First-principles data

Q: What does GGA-PBEsol give for SiGe [#156]?
A: The average volume per atom is 21.3 Å³ per atom.

Task: estimate the PBE+D3(BJ) result for InGaSe2 [P-3m1].
Answer: average volume per atom 26.9 Å³ per atom

Q: What does r²SCAN give for BaPbTi₂O₆ [#160]?
A: The average volume per atom is 12.8 Å³ per atom.

Q: What does GFN1-xTB (tight binding) give for ScIn3Ga2N6 [Cm]?
A: The average volume per atom is 13.2 Å³ per atom.

Task: estimate the PBE+D3(BJ) result for MgSnO₃ [#99].
Answer: average volume per atom 13.9 Å³ per atom

Q: What does LDA give for LiSnN [#186]?
A: The average volume per atom is 14.7 Å³ per atom.

Task: estimate the r²SCAN result for Sn₄Si₄C₅Ge₃ [#6] (biaxial ε∥ = -1.5%, (100) plane).
Answer: average volume per atom 16.6 Å³ per atom

Q: What does r²SCAN give for TaVO₅ [#25]?
A: The average volume per atom is 13.0 Å³ per atom.
In experiments on TaVO5 (Pnma), the volume is 16.19 Å³/atom (diffraction).

Task: estimate the GGA-PBEsol result for Pb6S5Se [P-3m1].
Answer: average volume per atom 26.1 Å³ per atom

Task: estimate the RPBE result for HfZr3C4 [C2/m] (+1.5% biaxial strain in the (010) plane).
Answer: average volume per atom 13.4 Å³ per atom

Q: What does PBE+U give for NiZr₂O₅ [#63]?
A: The average volume per atom is 13.7 Å³ per atom.

Q: What does MACE-MPA-0 (machine-learned potential) give for YFe3 [R-3m]?
A: The average volume per atom is 15.6 Å³ per atom.

Task: estimate the LDA result for Sb₂Te₃ [#166] (biaxial ε∥ = -1.5%, (0001) plane).
Answer: average volume per atom 30.6 Å³ per atom
In experiments on unstrained Sb2Te3 (R-3m), the volume is 31.24 Å³/atom (diffraction).

Task: estimate the PET-OMat-S (machine-learned potential) result for Ba₂ZrSnO₆ [#225] (pressure: 8 GPa).
Answer: average volume per atom 14.2 Å³ per atom

Task: estimate the r²SCAN result for InGaZnO₄ [#160].
Answer: average volume per atom 11.6 Å³ per atom

Q: What does PET-OMat-S (machine-learned potential) give for K₂PO₃F [#62] (+1.2% uniaxial deformation along [100])?
A: The average volume per atom is 17.4 Å³ per atom.
As measured, unstrained K2PO3F (Pnma) has a volume of 16.29 Å³/atom (diffraction).

Q: What does r²SCAN give for Sc₃InGa₂N₆ [#156] (biaxial ε∥ = -3.6%, (0001) plane)?
A: The average volume per atom is 10.3 Å³ per atom.

Q: What does LDA give for InGa₄N₅ [#160] (biaxial ε∥ = -1.5%, (0001) plane)?
A: The average volume per atom is 11.6 Å³ per atom.

Q: What does PET-OMat-S (machine-learned potential) give for LiCuIn2Se4 [I-4] (-0.5% biaxial strain in the (001) plane)?
A: The average volume per atom is 26.0 Å³ per atom.

Q: What does GGA-PBEsol give for aragonite-type SrCO₃?
A: The average volume per atom is 12.8 Å³ per atom.
In experiments on it, the volume is 12.84 Å³/atom (diffraction).

Q: What does r²SCAN give for rock-salt TiN?
A: The average volume per atom is 9.5 Å³ per atom.
When it is measured, the volume is 9.49 Å³/atom (diffraction).

Q: What does GGA-PBEsol give for MoW₃ [#225] (biaxial ε∥ = +2%, (001) plane)?
A: The average volume per atom is 16.0 Å³ per atom.

Q: What does MS2 give for Al3PAs2 [P3m1]?
A: The average volume per atom is 22.1 Å³ per atom.

Q: What does r²SCAN give for Sr₂TiRuO₆ [#87]?
A: The average volume per atom is 12.0 Å³ per atom.